Calculated properties

## cubic perovskite potassium tin iodide
DFT (r2SCAN) results
theoretical density: 3.723 g/cc
average distance from each atom to its closest neighbor: 3.366 Å
a-axis lattice constant: 6.216 Å
⟨d⟩ from the K site to its 12 NNs: 4.395 Å

## SnHfSi<sub>2</sub>O<sub>8</sub> (I-4m2)
DFT (PBE) results
reciprocal of the direction-averaged inverse hole effective mass: 2.238 m_0

## hexagonal tungsten disilicide (P6<sub>4</sub>22)
hybrid DFT (HSE06) results
theoretical band gap: 0.4 eV
experiment: WSi2 (hexagonal, P6222): band gap 0.4 eV (film, from temperature dependence of resistivity, resistivity versus temperature)

## NiCo<sub>3</sub>Fe<sub>4</sub> (I4/mmm), (100) biaxial strain, ε = +1.2%
EAM (force field) results
energy relative to the unstrained structure: 3.248 meV/atom
mean in-plane stress σ<sub>∥</sub> (positive = tensile): 3.695 GPa

## palladium ditelluride (P-3m1), (0001) biaxial strain, ε = -2%
PET-OMAD-S (machine-learned potential) results
energy relative to the unstrained structure: 6.830 meV/atom
mean in-plane stress σ<sub>∥</sub> (positive = tensile): -2.176 GPa

## YCoGa5 (P4/mmm), at 6 GPa
DFT (PBE) results
volume: 16 Å³ per atom

## ordered Mg<sub>0.5</sub>Cd<sub>0.25</sub>Zn<sub>0.25</sub>O (P4/mmm)
HSEsol results
theoretical direct gap E<sub>g</sub>,dir: 3.896 eV

## GeSc<sub>2</sub>Se<sub>2</sub>Te<sub>2</sub> (I-4m2), uniaxial strain ∥ [100]: +1%
DFT (PBEsol) results
remark: doubtful: the gap is so narrow that the bands may be crossed or inverted
theoretical band gap: 0.1 eV

## rhombohedral molybdenum disulfide
GW (G0W0 from PBE) results
theoretical band gap: 1.1 eV

## BiRuSr<sub>2</sub>O<sub>6</sub> (Fm-3m)
DFT (LDA) results
remark: not the ground state
net spin moment: 0.3 μ_B/atom

## VSnS4 (Cmmm)
DFT (PBEsol) results
a-axis lattice constant: 8.046 Å
b-axis lattice constant: 8.065 Å
lattice constant c: 3.735 Å
theoretical density: 4.082 g/cc
average distance from each atom to its closest neighbor: 2.378 Å
minimum first-shell distance around S: 2.344 Å

## Co<sub>3</sub>FeY<sub>2</sub>B<sub>4</sub> (C222)
PET-OMAD-S (machine-learned potential) results
volume: 12 Å³ per atom

## NbHf<sub>2</sub>TiO<sub>8</sub> (P2), +1.5% [010] uniaxial strain, lateral dimensions fixed
vdW-DF-cx results
net spin moment: 0.1 μ_B/atom

## CaBaAs (I4/mmm)
DFT (PBE) results
volume: 33 Å³ per atom

## IGZO (R3m), (0001) biaxial strain, ε = -1.5%
DFT (PBE) results
a-axis lattice constant: 3.306 Å
lattice constant c: 26.47 Å
theoretical density: 6.242 g/cc
average distance from each atom to its closest neighbor: 2.001 Å
minimum first-shell distance around In: 2.204 Å
longest In–X distance (X = first-shell neighbor): 2.205 Å
experiment: InGaZnO4 (amorphous): density 5.9 g/cm³ (film, X-ray reflectivity)

## NiVSi (F-43m)
DFT (r2SCAN) results
volume: 13 Å³ per atom

## WTaSe<sub>4</sub> (C2/m), uniaxial strain ∥ [001]: +1%
vdW-DF results
remark: doubtful
DOS within ~0.4 eV of E<sub>F</sub>: 0.456 states/eV per atom

## Rb2TaNbO6 (P4/mmm)
WC results
remark: doubtful
m<sub>e</sub>*: 0.40 m_0

## Cu (Fm-3m), +1.6% uniaxial strain along [111]
DFT (PBE) results
DOS within ~0.2 eV of E<sub>F</sub>: 0.292 states/eV per atom
mean carrier speed at the Fermi energy: 11.00 10⁵ m/s
energy relative to the unstrained structure: 1.663 meV/atom
longitudinal stress in uniaxial tension (+) or compression (−): 2.896 GPa

## AlGa<sub>2</sub>P<sub>3</sub> (P3m1), (0001) biaxial strain, ε = +1.2%
RPBE+D3(BJ) results
theoretical band gap: 1.6 eV

## sulfur (Pm-3m)
AM05 results
remark: doubtful
mean carrier speed at the Fermi energy: 15.29 10⁵ m/s

## WMo6C7 (P-6m2), +0.8% biaxial strain in the (11-20) plane
DFT (r2SCAN) results
a-axis lattice constant: 2.929 Å
lattice constant c: 19.93 Å
theoretical density: 9.523 g/cc
average distance from each atom to its closest neighbor: 2.203 Å
minimum first-shell distance around C: 2.202 Å
longest C–X distance (X = first-shell neighbor): 2.215 Å

## ZrNb<sub>2</sub>CN<sub>2</sub> (I4/mmm)
PET-OMat-S (machine-learned potential) results
G<sub>VRH</sub>: 143.0 GPa
Hill-averaged Young's modulus: 361.2 GPa
stiffness matrix element C11: 441.7 GPa
stiffness matrix element C12: 227.8 GPa
stiffness matrix element C13: 115.8 GPa
stiffness matrix element C33: 486.7 GPa

## LaCsS<sub>2</sub> (R-3m), +4.5% [0001]/[1-100] shear strain
PBE+D3 results
theoretical band gap: 2.5 eV

## MnCdMgO<sub>3</sub> (P3m1)
MACE-MPA-0 (machine-learned potential) results
remark: without LO-TO splitting
ω<sub>max</sub>(Γ): 535 1/cm

## SnCdTl<sub>2</sub>Te<sub>4</sub> (I-42m), uniaxial strain ∥ [110]: +1.5%
DFT (PBE) results
a-axis lattice constant: 8.737 Å
lattice constant c: 7.293 Å
theoretical density: 6.863 g/cc
average distance from each atom to its closest neighbor: 3.034 Å
minimum first-shell distance around Tl: 3.646 Å
longest Tl–X distance (X = first-shell neighbor): 3.759 Å
experiment: unstrained SnCdTl2Te4 (I-42m): a = 8.425 Å

## L12 Pd3Au (Pm-3m), -1% biaxial strain in the (110) plane
DFT (PBE) results
DOS within ~0.2 eV of E<sub>F</sub>: 1.310 states/eV per atom
energy relative to the unstrained structure: 2.325 meV/atom
mean in-plane stress σ<sub>∥</sub> (positive = tensile): -2.284 GPa

## GeSb<sub>2</sub>S<sub>4</sub> (R-3m)
DFT (LDA) results
remark: doubtful: it includes the strain energy of another functional's geometry
relative energy vs. the R3m polymorph: 147.6 meV/atom

## Bi<sub>2</sub>Sn<sub>2</sub>Ni<sub>3</sub> (Cm), 3 GPa
DFT (PBEsol) results
volume: 18 Å³ per atom

## vanadium diselenide (R3m), fixed NbSe<sub>2</sub> cell
DFT (LDA) results
net spin moment: 0.2 μ_B/atom

## AlBiLaScO<sub>6</sub> (R3)
BLYP results
remark: doubtful: it includes the strain energy of another functional's geometry
formation energy from the elements: -2.9 eV per atom

## Hf2SiN4 (Pm), on the lattice of Ge2SiN4
B3LYP results
theoretical direct gap E<sub>g</sub>,dir: 2.109 eV